We ran DFT-LDA on Ba₂SbTaO₆ (Fm-3m) (remark: without LO-TO splitting) and found that its ω_max(Γ) is 801 cm^-1.
When InZnScO₄ (R3m) is calculated with GGA-PBE (remark: without LO-TO splitting), the ω_max(Γ) is 628 cm^-1.
We ran GFN1-xTB (tight binding) on SiGe (I-4m2) (-1.6% biaxial strain in the (001) plane) (remark: without LO-TO splitting) and found that its ω_max(Γ) is 445 cm^-1. Experimentally, Si0.5Ge0.5 (diamond-type random alloy, Fd-3m) has a highest zone-centre phonon of 490 cm⁻¹ (film, 300 K, Raman scattering).
We ran r2SCAN meta-GGA on hexagonal-diamond germanium (uniaxial [11-20] strain of +0.8%) (remark: without LO-TO splitting) and found that its ω_max(Γ) is 298 cm^-1. When unstrained Ge (4-layer polytype, P63/mmc) is measured, the highest zone-centre phonon is 299 cm⁻¹ (powder, Raman).
We ran PET-OMat-S (machine-learned potential) on FeCoPdRh (Pmmm) (remark: without LO-TO splitting) and found that its ω_max(Γ) is 227 cm^-1.
We ran GGA-PBEsol on titanium nitride (biaxial ε∥ = +1.5%, (001) plane) (remark: without LO-TO splitting) and found that its ω_max(Γ) is 550 cm^-1.
We ran PET-OMAD-S (machine-learned potential) on Sn₂AlN (P6₃/mmc) (remark: without LO-TO splitting) and found that its ω_max(Γ) is 200 cm^-1.
When Sn₂Al₂Pd (P-3m1) is calculated with PET-OMat-S (machine-learned potential) (remark: without LO-TO splitting), the ω_max(Γ) is 266 cm^-1.
When CoNiCu (I4mm) is calculated with PET-OMat-S (machine-learned potential) (remark: without LO-TO splitting), the ω_max(Γ) is 263 cm^-1.
We ran GGA-PBE on NbTaC₂ (P-6m2) (biaxial ε∥ = +1.6%, (0001) plane) (remark: without LO-TO splitting) and found that its ω_max(Γ) is 680 cm^-1.
When SnPN₃ (Amm2) is calculated with DFT-LDA (remark: without LO-TO splitting), the ω_max(Γ) is 1073 cm^-1.
When CaCl2-type calcium bromide is calculated with GGA-PBEsol (remark: without LO-TO splitting), the ω_max(Γ) is 211 cm^-1.
We ran PET-OMAD-S (machine-learned potential) on InAl7P5As3 (Cm) (remark: without LO-TO splitting) and found that its ω_max(Γ) is 444 cm^-1.
When Mg₄PI₅ (P-62m) is calculated with GGA-PBE (remark: without LO-TO splitting), the ω_max(Γ) is 374 cm^-1.
We ran r2SCAN meta-GGA on AlBN₂ (R3m) (biaxial ε∥ = +2%, (0001) plane) (remark: without LO-TO splitting) and found that its ω_max(Γ) is 1022 cm^-1.
When PdNa₂C₂ (P-3m1) (biaxial ε∥ = +1.2%, (0001) plane) is calculated with GGA-PBEsol (remark: without LO-TO splitting), the ω_max(Γ) is 1843 cm^-1. When unstrained PdNa2C2 (P-3m1) is measured, the highest zone-centre phonon is 1862 cm⁻¹ (powder, Raman).